First-principles data

Rb2CuCl3 [I4/mmm] by HSE06 -> mass per unit volume 2.985 g cm⁻³, mean nearest-neighbour (NN) spacing 2.578 Å, cell length a 4.695 Å, length of lattice vector c 17.21 Å, average nearest-neighbor distance at the 6-coordinate Rb site 3.301 Å
greenockite (cadmium sulfide), wurtzite starting geometry by PBEsol -> mass per unit volume 4.833 g cm⁻³, mean nearest-neighbour (NN) spacing 2.525 Å, cell length a 4.130 Å, length of lattice vector c 6.722 Å, minimum Cd–neighbor distance d_min 2.525 Å; vs experiment: density = 4.82 g/cm³ (300 K), a = 4.135, c = 6.712 Å (298 K, powder X-ray diffraction)
SZr₂ [P6₃/mmc] by r2SCAN -> mass per unit volume 5.809 g cm⁻³, mean nearest-neighbour (NN) spacing 2.653 Å, cell length a 3.446 Å, length of lattice vector c 11.92 Å, average nearest-neighbor distance at the 3-coordinate Zr site 2.653 Å
Al5Cd [Pmma] by r2SCAN -> mass per unit volume 3.924 g cm⁻³, mean nearest-neighbour (NN) spacing 2.795 Å, cell length a 9.197 Å, unit-cell parameter b 2.870 Å, length of lattice vector c 7.930 Å, average nearest-neighbor distance at the 11-coordinate Cd site 2.897 Å